* ZrCoBi (space group F-43m): AM05 calculated E$_{g}$ 1.0 eV
* cubic ZnCd$_{3}$Se$_{4}$ (space group P$\bar{4}$3m): DFT-PBEsol maximum zone-centre vibrational frequency of the computational cell 197.7 cm^-1, ZnSe–CdSe mixing energy (F$\bar{4}$3m endmembers as reference) 8.044 meV/atom
* monoclinic AlTaO$_{4}$ (space group C2/c): PET-OMAD-S+D3(BJ) (machine-learned potential) mean atomic volume 9 A^3/atom [observed: AlTaO4 (C2/m): volume 11.73 Å³/atom (diffraction)]
* AlAsSnSe (space group P3m1): HSE06+D3 calculated E$_{g}$ 1.3 eV
* rhombohedral Sc$_{2}$SiTe (space group R3m): revTPSS density of electronic states g(E) within roughly 0.2 eV on either side of the Fermi level 0.319 states/eV per atom, Fermi-surface average of v$_{F}$ 4.094 10⁵ m/s
* monoclinic Mg$_{4}$VPAs$_{6}$ (space group Cm): r2SCAN+rVV10 calculated E$_{g}$ 0.0 eV
* trigonal Nb$_{2}$C (space group P$\bar{3}$m1), -2.4% [0001] uniaxial strain: MS1 mean atomic volume 14 A^3/atom
* orthorhombic InGa$_{2}$Al$_{3}$P$_{6}$ (space group Pmm2): DFT-PBEsol (remark: doubtful) ε$_{s}$ 12
* orthorhombic TiRu$_{2}$RhAl$_{2}$ (space group Cmmm), +2.4% [010] uniaxial strain: DFT-r2SCAN lowest zone-center optical phonon frequency (negative if imaginary) 129.7 cm^-1
* tetragonal BaO$_{2}$ (space group I4/mmm), +0.75% [001] uniaxial strain: r2SCAN+D3(BJ)-ATM strain energy 0.380 meV/atom, uniaxial tensile stress (negative in compression) 0.970 GPa
* CsScCdI6 (space group P312): G0W0+BSE binding energy of the lowest Q = 0 exciton 1.016 eV, lowest bright exciton energy 3.365 eV, refractive index at 589 nm including excitonic effects 1.991
* Hf2NbS3Te3 (space group P3m1): r2SCAN+rVV10 bulk elastic modulus 33 GPa
* La2Rh4NiPdB2 (space group I4/mmm), +3% uniaxial strain along [001]: DFT-PBEsol density of electronic states g(E) within roughly 0.2 eV on either side of the Fermi level 0.200 states/eV per atom, strain energy 9.071 meV/atom, uniaxial tensile stress (negative in compression) 6.369 GPa
* tetragonal Bi$_{2}$VSbO$_{8}$ (space group I$\bar{4}$): N12 average electronic part of the relative permittivity 6.250, long-wavelength refractive index n$_{∞}$ averaged over polarisation directions 2.500, Δn (n$_{e}$ − n$_{o}$) -0.107
* RbKTl2Br3Cl (space group Pm): DFT-HSE06 maximum zone-centre vibrational frequency of the computational cell 115.1 cm^-1, RbKTl$_{2}$Cl$_{4}$–RbKTl$_{2}$Br$_{4}$ mixing energy (P2/m endmembers as reference) 3.525 meV/atom
* rhombohedral BaIn$_{2}$SnO$_{6}$ (space group R3): r2SCAN+D3(BJ) conduction-band effective mass 0.23 m_0
* tetragonal Sc$_{2}$InGa$_{2}$N$_{5}$ (space group I4mm): MS1 mean atomic volume 11 A^3/atom
* tetragonal MgAu$_{5}$Al (space group P4/mmm): OFR2 ΔH$_{f}$ -0.4 eV per atom
* MgIn2SnAs4 (space group I-42m), +1% biaxial strain in the (001) plane: DFT-r2SCAN mean atomic volume 28 A^3/atom
* tetragonal CaGaInS$_{4}$ (space group P4/nbm): HSE06+BSE refractive index at 589 nm including excitonic effects 2.575
* trigonal K$_{3}$NaMoWO$_{8}$ (space group P3m1), +1% [11$\bar{2}$0] uniaxial strain, lateral dimensions fixed: DFT-PBEsol (remark: doubtful: the cells may differ in a second way, such as a distortion that only some of them made, so their differences needn't come from the stated change) lowest zone-center optical phonon frequency (negative if imaginary) -32.12 cm^-1
* NaHgSbTe4 (space group I-4): GAM conduction-band effective mass 0.29 m_0
* hexagonal ReB$_{2}$ (space group P6$_{3}$/mmc): DFT-r2SCAN density 12.95 g/cm^3, mean nearest-neighbour distance 1.899 Å, length of lattice vector a 2.970 Å, unit cell dimension c 13.95 Å, mean Re-site bond distance (CN = 10) 2.332 Å [observed: ReB2 (hexagonal, P63/mmc): density 12.68 g/cm³ (theoretical density from lattice)]
* tetragonal LaPtSi (space group I4$_{1}$md), -1% isotropic strain within the (001) plane: DFT-r2SCAN lowest zone-center optical phonon frequency (negative if imaginary) 72.61 cm^-1
* orthorhombic MoNiAl (space group Imma): DFT-r2SCAN mean atomic volume 13 A^3/atom
* tetragonal Li$_{2}$SiN$_{2}$ (space group I4/mmm), lattice fixed to that of Li$_{2}$CN$_{2}$: DFT (LDA) reciprocal of the direction-averaged inverse hole effective mass 1.354 m_0
* rhombohedral CaBi$_{2}$HfO$_{6}$ (space group R3): QSGW calculated min. direct gap 5.420 eV
* Ge3SeTe2 (space group P3m1): PBEsol+SOC (remark: doubtful: the gap is so narrow that the bands may be inverted) reciprocal of the direction-averaged inverse hole effective mass 0.180 m_0
* tetragonal CuZn$_{2}$AlS$_{4}$ (space group I$\bar{4}$): DFT-PBEsol ΔH$_{f}$ -0.8 eV per atom
* orthorhombic VWIrPt (space group Pmmm): DFT-r2SCAN density of electronic states g(E) within roughly 0.2 eV on either side of the Fermi level 0.487 states/eV per atom, Fermi-surface average of v$_{F}$ 5.940 10⁵ m/s, Drude ħω_p (rms average over x, y and z) 6.138 eV, directionally averaged resistivity–mean free path product 8.945 10⁻¹⁶ Ω m²
* orthorhombic V$_{2}$Al (space group Cmcm): GAM ΔH$_{f}$ -0.2 eV per atom
* tetragonal IrAuSn$_{4}$ (space group P4/mmm): PET-OMat-S (machine-learned potential) (remark: without LO-TO splitting) highest Γ-point phonon frequency 152 cm^-1